Computed values

Ca5S4Se (C2/m) was studied in r2SCAN, where its mean atomic volume equals 23.8 Å^3/atom.

Within HSE06, the barium indium silicide BaIn6Si2 (P4/mmm) is found to have a mean atomic volume of 26.1 Å^3/atom.

Within PBEsol, the Pt-Ni-In compound PtNi2In4 (R-3m) (under uniaxial strain of +3% in the [0001] direction) is found to have a mean atomic volume of 19.0 Å^3/atom.

Within PET-OMat-S+D3(BJ) (machine-learned potential), C2HI5 (Pnma) (at 1.5 GPa) is found to have a mean atomic volume of 27.8 Å^3/atom.

Within PBEsol, MgTaVO6 (Cm) is found to have a mean atomic volume of 11.6 Å^3/atom.

Within PET-OMat-S (machine-learned potential), the calcium gold antimonide CaAuSb (P6_3mc) (under biaxial strain of +0.8% in the (10-10) plane) is found to have a mean atomic volume of 25.7 Å^3/atom. As measured, unstrained CaAuSb (P63/mmc) has a volume of 23.85 Å³/atom (diffraction).

Within PET-OMat-S (machine-learned potential), AlIn4PSb4 (R3m) is found to have a mean atomic volume of 33.1 Å^3/atom.

the zirconium chromium antimonide ZrCrSb (Pnma) was studied in SevenNet-l3i5 (machine-learned potential), where its mean atomic volume equals 19.2 Å^3/atom.

the Sc-Pt-Cu-Zn compound ScPtCuZn (F-43m) was studied in PBEsol, where its mean atomic volume equals 15.0 Å^3/atom.

Within PET-MAD-S 1.6 (machine-learned potential), HgCu2GeTe4 (C2) is found to have a mean atomic volume of 28.8 Å^3/atom.

the Y-Zn-Al-Pb compound Y4Zn4AlPb (P4/m) (under biaxial strain of -2.4% in the (100) plane) was studied in PBEsol, where its mean atomic volume equals 21.1 Å^3/atom.

Ca4Bi2O (I4/mmm) was studied in SevenNet-0 (machine-learned potential), where its mean atomic volume equals 27.2 Å^3/atom.

the Li-Mg-Hf-Co compound LiMg3Hf4Co6 (Pm) was studied in PET-OMat-S (machine-learned potential), where its mean atomic volume equals 15.9 Å^3/atom.

BaCu2TiS4 (I222) (at 4.5 GPa) was studied in MACE-MPA-0 (machine-learned potential), where its mean atomic volume equals 21.0 Å^3/atom.

Within HSE06+D3, C18H4Cl4N4S4 (P-1) (at 2 GPa) is found to have a mean atomic volume of 12.6 Å^3/atom. As measured, C18H4Cl4N4S4 (P-1) at ambient pressure has a volume of 13.47 Å³/atom (93 K, diffraction).

Within PET-OMat-S (machine-learned potential), WV3C2N2 (P-6m2) is found to have a mean atomic volume of 9.4 Å^3/atom.